DFT results

At the revTPSS level, GeAsSe (space group Pnna, no. 52) (uniaxial strain ε = +3% along [100]) shows a calculated Eg of 1.53 eV.
At the rVV10 level, C6H14As4O4Te2 (space group P-1, no. 2) (remark: doubtful) shows an electron effective mass m* of 1.15 mₑ.
At the DFT-r2SCAN level, AlGa5N2P4 (space group P3m1, no. 156) shows a formation enthalpy of -0.38 eV per atom.
At the DFT-HSE06 level, RuTi3Al4 intermetallic (space group P4/mmm, no. 123) shows a bulk modulus of 141 GPa.
At the SevenNet-l3i5 (machine-learned potential) level, Nb2Mo5 intermetallic (space group I4/mmm, no. 139) (uniaxial strain ε = +1.6% along [110]) shows a cell volume per atom of 16.6 A^3/atom.
According to DFT-PBEsol, MgCd2Zn2O5 (space group C2) has a R(589 nm) of 13.64 %, a real part of the complex refractive index at 589 nm of 2.053, a k at 589 nm of 0.434, a real part of the complex refractive index at 193 nm of 2.009 and a k at 193 nm of 0.603.
According to SCAN, Sb4Ta2O11 (space group P-1, no. 2) (under biaxial strain of +3% in the (001) plane, other dimensions fixed) has a calculated Eg of 3.07 eV.
At the DFT-r2SCAN level, Sn2CdBi2 intermetallic (space group I4/mmm, no. 139) shows a formation enthalpy of 0.24 eV per atom.
According to DFT-HSE06, Rb2TiWN4 (rubidium titanium tungsten nitride) (space group I-4, no. 82) (lattice fixed to that of K2TiWN4) has a calculated Eg of 2.86 eV.
At the r2SCAN0 level, C7H12Cl6N6O6 (space group C2, no. 5) (at a pressure of 3 GPa) shows a calculated minimum vertical band gap of 6.242 eV.
At the DFT-PBEsol level, Y2AuMg intermetallic (space group Fm-3m, no. 225) (under biaxial strain of +2% in the (111) plane, other dimensions fixed) shows a DOS near EF (about ±0.2 eV) of 0.875 states/eV per atom, an average Fermi velocity of 3.271 10⁵ m/s, an E_strained − E_unstrained of 8.500 meV/atom and a mean in-plane normal stress in the tension-positive convention of 2.788 GPa.
In the lab, unstrained MoB (I41/amd) shows a volume of 10.23 Å³/atom (diffraction). At the DFT-HSE06 level, β-MoB (space group Cmcm, no. 63) (uniaxial strain ε = -1.6% along [010]) shows a cell volume per atom of 10.1 A^3/atom.
According to GFN1-xTB (tight binding), Ag8Pb intermetallic (space group I4/mmm, no. 139) has a cell volume per atom of 19.3 A^3/atom.
At the PET-OMAD-S (machine-learned potential) level, Ga2In2STe5 (space group Cm, no. 8) shows a cell volume per atom of 31.0 A^3/atom.
At the DFT-r2SCAN level, Cr3Ni intermetallic (space group Pm-3n, no. 223) (biaxial ε∥ = +1%, (001) plane) shows a R(589 nm) of 71.19 %, a real part of the complex refractive index at 589 nm of 3.407, a k at 589 nm of 5.279, a real part of the complex refractive index at 193 nm of 0.853 and a k at 193 nm of 2.364.
According to DFT-r2SCAN, HfCoSi (space group Pnma) (+2.4% biaxial strain in the (001) plane) has a cell length a of 6.513 Å, a b lattice parameter of 3.903 Å, a c lattice constant of 6.873 Å, a crystal density of 10.10 g/cm^3, an average nearest-neighbour interatomic distance of 2.458 Å and a shortest Hf–X distance (X in the first shell) of 2.696 Å.
At the SevenNet-0 (machine-learned potential) level, Zr4InGa intermetallic (space group C2/m, no. 12) (remark: doubtful: it relaxed to a cell whose proportions differ from the given one's by over 8%; without LO-TO splitting) shows a highest-frequency Γ mode without LO–TO splitting of 166 cm-1.
According to DFT-r2SCAN, MgGa6Al intermetallic (space group P4/mmm, no. 123) (at a pressure of 2.5 GPa) has a DOS near EF (about ±0.2 eV) of 0.342 states/eV per atom.
Experiment gives unstrained ZnO (wurtzite, P63mc) a hole mass of 0.59 m_e (single value). According to DFT-PBEsol, rock-salt ZnO (space group Fm-3m, no. 225) (uniaxial strain ε = -1% along [111]) (remark: doubtful) has a hole effective mass (harmonic mean over directions) of 0.760 mₑ.
According to DFT-PBEsol, AuZn5 intermetallic (space group P21/m, no. 11) has a cell volume per atom of 14.6 A^3/atom.
At the PET-MAD-S 1.6 (machine-learned potential) level, Sc5GaN6 (scandium gallium nitride) (space group C2/m, no. 12) (biaxial ε∥ = +3%, (001) plane) shows a cell volume per atom of 11.6 A^3/atom.
At the DFT-r2SCAN level, Hf2Ti2Mn3Ir intermetallic (space group Pmmm, no. 47) (under biaxial strain of +1.6% in the (100) plane, other dimensions fixed) (remark: doubtful) shows a DOS near EF (about ±0.2 eV) of 0.668 states/eV per atom, a spin polarisation near the Fermi level of -75.87 % and a largest local magnetic moment (spin contribution) of 1.329 Bohr magnetons.
According to DFT-HSE06, Hf2Nb3Te4 (hafnium niobium telluride) (space group Cm, no. 8) (shear strain of +2.4% between the [001] and [010] directions) has a calculated Eg of 0.00 eV.
According to AM05+U, La3FeAl2O9 (lanthanum iron aluminum oxide) (space group Cmmm, no. 65) (uniaxial strain ε = +1.6% along [010]) has a magnetic moment per atom of 0.33 μB per atom.
In experiments on FePO4 (P3121) at ambient pressure, the volume is 13.62 Å³/atom (173 K, diffraction). According to SevenNet-l3i5 (machine-learned potential), FePO4 (space group I41/a) (at 6 GPa) has a cell volume per atom of 9.1 A^3/atom.
According to revTPSS, CoAsS (space group Pmn21, no. 31) (P21 before optimization) (remark: doubtful: it includes the strain energy of another functional's geometry) has an energy difference ΔE with respect to the Pca21 phase of 14.68 meV/atom.
According to DFT-HSE06, AlW4GeC2 (space group P-6m2, no. 187) has a bulk modulus of 234 GPa.
At the DFT-PBEsol level, CuFeAg2P2O8 (space group P-4, no. 81) (lattice fixed to that of Ag2FeCuAs2O8) shows a calculated Eg of 0.00 eV.
At the MS2 level, BaTiPb2O6 (space group F-43m) (remark: doubtful: it includes the strain energy of another functional's geometry) shows a formation enthalpy of -2.03 eV per atom.
At the PET-OMAD-S (machine-learned potential) level, Li2ScGaSe2Te2 (space group P1) shows a Voigt–Reuss–Hill shear modulus of 11.72 GPa, an E_Hill of 31.20 GPa, a polycrystalline Poisson's ratio ν (Hill average) of 0.331, an isotropic aggregate VP of 3.293 km s⁻¹, a transverse acoustic velocity vT in polycrystalline form of 1.655 km s⁻¹ and a Debye temperature derived from elastic moduli of 185.9 K.
According to LAK, CoNi3Al4 intermetallic (space group Pmmm, no. 47) (biaxial ε∥ = +2%, (100) plane) has a DOS near EF (about ±0.2 eV) of 0.439 states/eV per atom.
At the DFT-r2SCAN level, Rh3Ni2Cu intermetallic (space group P3m1, no. 156) shows a cell volume per atom of 12.7 A^3/atom.